First-principles data

PET-MAD-S 1.6 (machine-learned potential) gives yttrium orthoaluminate (space group R3̄c, No. 167) (+0.5% isotropic strain within the (0001) plane) an average volume per atom of 10.2 Å3/atom. Experiment gives unstrained YAlO3 (P63/mmc) a volume of 12.34 Å³/atom (diffraction).
GGA-PBEsol gives zinc blende SiGe (-1.5% isotropic strain within the (001) plane) a mass density of 3.972 g/cm3, a ⟨d_NN⟩ of 2.392 Å, a minimum distance from Ge to its nearest neighbors of 2.392 Å, a maximum first-shell Ge–neighbour separation r_max of 2.392 Å and an out-of-plane strain ε_⊥ for the (001) orientation of 1.158 %.
GGA-PBEsol gives zinc metastannate (space group R32, No. 155) (+1% isotropic strain within the (0001) plane) an average volume per atom of 11.6 Å3/atom.
PET-MAD-S 1.6 (machine-learned potential) gives A15 V₃Ir (remark: without LO-TO splitting) a highest phonon wavenumber at q = 0 (without LO–TO splitting) of 337 cm-1.
AM05 gives Mo₃Al (space group Pm3̄n, No. 223) (lattice fixed to that of V₃Al) a DOS near E_F (about ±0.2 eV) of 0.324 states/eV per atom.
r²SCAN predicts that La₂Y₂Lu₂O₉ (space group P3m1, No. 156) (under uniaxial strain of +1.2% in the [0001] direction) has a CBM effective mass of 1.92 m0.
GGA-PBEsol predicts that SnSi2O6 (space group C2) (+1.6% biaxial strain in the (001) plane) (remark: doubtful) has a directional harmonic mean hole mass ⟨1/m_h*⟩⁻¹ of 2.946 m0.
GGA-PBE gives ZrSnSe4 (space group Imma) (+1% biaxial strain in the (100) plane) a DOS near E_F (about ±0.4 eV) of 0.291 states/eV per atom, an elastic strain energy of 0.946 meV atom⁻¹ and an avg. in-plane stress (+ = tension) of 0.549 GPa.
MACE-MPA-0 (machine-learned potential) gives Sc₂Y₂AlN₅ (space group R3m, No. 160) a C44 of 118.9 GPa, a ν_H of 0.236, a longitudinal wave velocity of the polycrystalline aggregate of 8.307 km s⁻¹, a transverse acoustic velocity v_T in polycrystalline form of 4.883 km s⁻¹ and an elastic Debye temperature θ_D of 700.1 K.
PET-OMAD-S (machine-learned potential) predicts that Zr₂Ti₃N₅ (space group C2/m, No. 12) (-1.5% isotropic strain within the (001) plane) has an elastic strain energy of 7.108 meV atom⁻¹ and an avg. in-plane stress (+ = tension) of -7.512 GPa.
HSE06@PBE predicts that PbZn5SeTe5 (space group P3m1) has a calculated E_gap of 0.93 eV.
GGA-PBEsol predicts that RuCoAl₂ (space group Fm3̄m, No. 225) has a bulk modulus K of 206 GPa.
HSE03 predicts that layered Li₂MnO₃ (space group C2/m, No. 12) has a calculated E_gap of 3.92 eV. Measurements on it find a band gap of 2.17 eV (powder, diffuse reflectance).
SevenNet-0 (machine-learned potential) gives Ti2V (space group P-6m2) (remark: without LO-TO splitting) a highest phonon wavenumber at q = 0 (without LO–TO splitting) of 132 cm-1.
GGA-PBEsol predicts that PdCoSi₄ (space group P4/mmm, No. 123) (+1.5% isotropic strain within the (001) plane) has a lowest ω_opt(Γ) (< 0 if imaginary) of 143.0 cm-1.
SevenNet-l3i5 (machine-learned potential) predicts that Li₂TaNbO₆ (space group R3̄, No. 148) has a C44 of 95.83 GPa, a ν_H of 0.244, a longitudinal wave velocity of the polycrystalline aggregate of 6.594 km s⁻¹, a transverse acoustic velocity v_T in polycrystalline form of 3.838 km s⁻¹ and an elastic Debye temperature θ_D of 569.4 K.